Computed values

rVV10 gives the $\mathrm{S_{Se}}^{×}$ defect in SnPtS$_3$Se (Cm, no. 8) (simulation box of 36 atoms) a calculated widest band gap in the vicinity of the Fermi level of 0.420 eV and a calculated energy separation between the highest filled and lowest empty states of 0.420 eV. LAK gives the $\mathrm{Ta_{V}}$ defect (site 1 of 3) in NbV$_3$O$_{10}$ (Pm, no. 6) (dopant: Ta, 16.7%) a calculated widest band gap in the vicinity of the Fermi level of 2.162 eV and a calculated energy separation between the highest filled and lowest empty states of 2.162 eV. PBEsol gives the $\mathrm{Mg_{Bi}}$ defect in Ba$_2$BiTaO$_6$ (R$\bar{3}$, no. 148) (1-in-4 replacement) a calculated widest band gap in the vicinity of the Fermi level of 2.443 eV and a calculated energy separation between the highest filled and lowest empty states of 0.000 eV. Experimentally, Ba2BiTaO6 (R-3) has a band gap of 3.2 eV (film, 40 nm, optical absorption). B3LYP gives the $\mathrm{Cr_{Hf}}$ defect in t-hafnia (1-in-8 replacement) a calculated widest band gap in the vicinity of the Fermi level of 4.510 eV, a calculated energy separation between the highest filled and lowest empty states of 4.510 eV, a total magnetic moment per cell of 2 Bohr magnetons and a largest single-site spin moment (m$_{max}$) of 1.727 Bohr magnetons. In the lab, undoped HfO2 (phase not stated) shows a band gap of 5.5 eV (approximate). r2SCAN gives Sc$_2$Zn$_2$O$_5$ (R3m, no. 160) a calculated widest band gap in the vicinity of the Fermi level of 3.041 eV and a calculated energy separation between the highest filled and lowest empty states of 3.041 eV. HSE06 predicts that the $\mathrm{V_{S}}^{×}$ defect in kononovite (NaMgSO$_4$F) (simulation box of 32 atoms) (remark: doubtful) has a calculated widest band gap in the vicinity of the Fermi level of 3.221 eV. GW (G0W0 from HSE06) gives PbSn$_2$S$_2$Se (P2$_1$, no. 4) a calculated widest band gap in the vicinity of the Fermi level of 0.399 eV and a calculated energy separation between the highest filled and lowest empty states of 0.399 eV. r²SCAN+D3(BJ) gives a neutral O interstitial in K4Ta3NbO12 (Im-3m) (40-atom cell) a calculated widest band gap in the vicinity of the Fermi level of 2.141 eV and a calculated energy separation between the highest filled and lowest empty states of 2.141 eV.